Compound, Symmetry, System, Functional, Remark, Result, observed
SnCuO2, -, sheet, r2SCAN meta-GGA, doubtful, density of states within about 0.4 eV of the Fermi energy 0.267 states/eV per atom, -
Ti2AlSi2Ge, "C2, No. 5", -, PET-OMat-S (machine-learned potential), -, formation energy referenced to the Fdd2 phases of TiSiGe and TiAlSi -8.195 meV atom⁻¹, -
Li2HCl, "R-3m, No. 166", -, r2SCAN meta-GGA, -, compression modulus 32 GPa, -
alpha-Zr, P63/mmc, "(0001) surface, 10.3 Å film", EAM (force field), -, surface energy 1.53 J/m², "Zr (α (hcp), P63/mmc): mean surface energy 1.9 J/m²"
IrCoGeSi, P21, "(001) surface, 4.8 Å film", DFT (PBE), -, average nearest-neighbor distance 2.320 Å; slab thickness between the outermost nuclei 3.894 Å; smallest interatomic separation 2.230 Å, -
Hf2ZrC2N, "C2/m, No. 12", -, LAK, doubtful: it includes the strain energy of another functional's geometry, ΔE_f -1.38 eV per atom, -
Sr3CaHg2Sn2, P-4m2, -, PET-MAD-S 1.6 (machine-learned potential), -, volume per atom 31.0 Å^3/atom, -
ordered Ge0.5625Si0.4375, "P3m1, No. 156", -, DFT (PBEsol), "doubtful: the k-points may have missed a band edge, or a crossing of bands", calculated E_LUMO − E_HOMO 0.149 eV, -
2H-ZnS, -, -, r2SCAN+rVV10, -, calculated minimum direct energy gap 2.777 eV, "band gap 3.91 eV (2H, 2 K, gap at Gamma)"
NiAs-type CrTe, "P63/mmc, No. 194", "(11-20) surface, 8.1 Å film", HSE06 hybrid DFT, -, calculated energy band gap 0.00 eV, "bulk CrTe (B8_1 (NiAs type), P63/mmc): band gap 0 eV (metallic, no gap)"
Si2Ge5C, "P-42m, No. 111", -, revPBE, doubtful: it includes the strain energy of another functional's geometry, formation energy referenced to the P-43m phases of Si3Ge5 and Ge5C3 90.03 meV atom⁻¹, -
LaCu2Sn2, "P4/nmm, No. 129", "(100) surface, 4.5 Å film", DFT (PBEsol), -, average nearest-neighbor distance 2.678 Å; slab thickness between the outermost nuclei 3.074 Å; smallest interatomic separation 2.606 Å, -
HfTaSi, Fmmm, "(110) surface, 8.9 Å film", DFT (PBE), -, density of states within about 0.2 eV of the Fermi energy 0.770 states/eV per atom, -
ordered ThSi0.5Ge0.5O4, "I-4m2, No. 119", "Al_{Ge} center, 1 in 4", r2SCAN meta-GGA, -, substitution energy E_sub -1.06 eV, -
ordered Sc0.5In0.5N, "C2/m, No. 12", "(010) surface, 4.9 Å film", DFT-LDA, -, vacuum work function 4.44 eV, -
ZnSiN2, "P3m1, No. 156", "(11-20) surface, 9.2 Å film", SevenNet-l3i5 (machine-learned potential), -, surface energy 0.94 J/m², -
TaWGe2Si2, -, "(100) film, about 8 Å thick (on the ordered crystal's own axes)", r2SCAN+SOC, -, vacuum work function 4.43 eV, -
WGe2, "I4/mmm, No. 139", "V_{W}^{×} center, 27-atom cell, W-rich", PET-OMat-S (machine-learned potential), -, ΔE_f 1.55 eV, -
Ti5VC6, "C2/m, No. 12", "(010) surface, 4.5 Å film", DFT (PBEsol), -, calculated energy band gap 0.00 eV, -
Si2CGe, "Pmn21, No. 31", "(100) surface, 8.5 Å film", DFT-LDA, doubtful: it includes the strain energy of another functional's geometry, surface energy 1.38 J/m², -
cubic TiH2, -, "(110) surface, 7.7 Å film", BLYP, -, density of states within about 0.2 eV of the Fermi energy 0.504 states/eV per atom, -
ordered Hf0.4Ti0.6N, "C2/m, No. 12", "O_{N} center (site 1 of 3), 1 in 15", MACE-MPA-0 (machine-learned potential), -, substitution energy E_sub -1.67 eV, -
NbC, "P63/mmc, No. 194", -, RPBE, -, volume per atom 13.4 Å^3/atom, NbC (Fm-3m): volume 11.16 Å³/atom (diffraction)
chalcopyrite MgSiAs2, "I-42d, No. 122", -, HSE06@PBE, -, calculated energy band gap 1.74 eV, band gap 1.83 eV